Formula & Space group & Case & Method & Formation enthalpy [eV/atom] & experiment \\
\hline
Bi2MnTe4 & R-3m & - & r²SCAN0 & -0.4 & - \\
KAl3(SO4)2(OH)6 & R-3m & - & LAK & -2.0 & formation enthalpy -2.0608 eV/atom (298.15 K) \\
γ-InSe & R3m & - & DFT-PBE & -0.5 & formation enthalpy -118 kJ/mol (rhombohedral, 298 K) \\
GaSb & - & - & RPBE & -0.2 & formation enthalpy -41.9 kJ/mol \\
Ba4Au3Ge20 & Pm-3n & - & rVV10 & -0.3 & - \\
Li$_2$Pd$_3$B & P4$_3$32 & - & BEEF-vdW & -0.4 & - \\
Tl2CdSnSe4 & I-42m & - & BLYP & -0.5 & - \\
HgCdSBr & Cmmm & - & r²SCAN+D3 & -0.3 & - \\
CuFeS$_2$ & I$\bar{4}$2d & - & DFT-PBEsol & -0.4 & formation enthalpy -194.9 kJ/mol (chalcopyrite, 298.15 K) \\
Heusler Cu$_2$NiSn & - & - & OFR2 & 0.1 & Cu2NiSn (alloy, Fm-3m): formation enthalpy -56.39 kJ/mol (298 K, tin solution drop calorimetry) \\
LaPt & Cmcm & - & HSE06+D3 & -1.2 & formation enthalpy -199 kJ/mol (298 K, high temperature calorimetry) \\
CsCl-type ScAu & - & - & DFT (r2SCAN) & -0.9 & formation enthalpy -152 kJ/mol \\
Ti$_2$AlC MAX phase & P6$_3$/mmc & - & r²SCAN-L & -0.8 & - \\
TbB$_4$ & P4/mbm & - & rVV10 & -0.6 & - \\
V$_5$Ge$_3$ & I4/mcm & on the r2SCAN structure & RPA & -0.4 & formation enthalpy -331.8 kJ/mol (tetragonal, 298 K) \\
Hf$_3$Si$_2$ & P4/mbm & - & r²SCAN+rVV10, corrected for spin-orbit coupling & -0.9 & - \\
orthorhombic SnSe & Pnma & - & rev-vdW-DF2 & -0.5 & formation enthalpy -91 kJ/mol \\
CdCl2-type NiI$_2$ & - & - & DFT-PBEsol & -0.1 & formation enthalpy -96.65 kJ/mol, or -0.3339 eV/atom (298 K) \\
BiMg$_2$VO$_6$ & Pnma & - & revPBE+D3 & -2.2 & - \\
fluorite-type LaH2 & Fm-3m & - & optB88-vdW & -0.7 & formation enthalpy -210 kJ/mol \\
α-ThC2 & C2/c & - & r²SCAN+rVV10, corrected for spin-orbit coupling & -0.4 & formation enthalpy -122.2 kJ/mol, or -0.4222 eV/atom (monoclinic, 298 K) \\
spinel-type K$_2$Hg(CN)$_4$ & - & - & BEEF-vdW & 0.0 & formation enthalpy -32.2 kJ/mol \\
rock salt SnTe & Fm$\bar{3}$m & - & vdW-DF-cx & -0.3 & formation enthalpy -61.2 kJ/mol (NaCl structure (B1), 298 K) \\
ZnTe & - & - & revTPSS & -0.3 & formation enthalpy -120.5 kJ/mol (zincblende, 298 K) \\
Cr2(SO4)3 & R-3 & - & B3LYP & -1.7 & formation enthalpy -695.7 kcal/mol, or -1.775 eV/atom (298 K) \\
ScSI & Pmmn & - & r²SCAN+rVV10, corrected for spin-orbit coupling & -1.9 & - \\
BiCuOSe & P4/nmm & - & r²SCAN+D4 & -0.8 & - \\
inverse Heusler Fe$_2$CoGa & - & - & OFR2 & -0.1 & - \\
Ca10Ge16B6O51 & Pba2 & - & vdW-DF3-opt2 & -2.4 & - \\
Na$_3$Sn$_2$ClF$_6$ & R$\bar{3}$c & - & r²SCAN+rVV10, corrected for spin-orbit coupling & -2.6 & - \\
ThOS & P4/nmm & - & rev-vdW-DF2 & -3.2 & - \\
AlB2-type ZrB$_2$ & P6/mmm & - & hybrid DFT (HSE06) & -1.1 & formation enthalpy -310 kJ/mol, or -1.071 eV/atom (298 K, vapour pressure) \\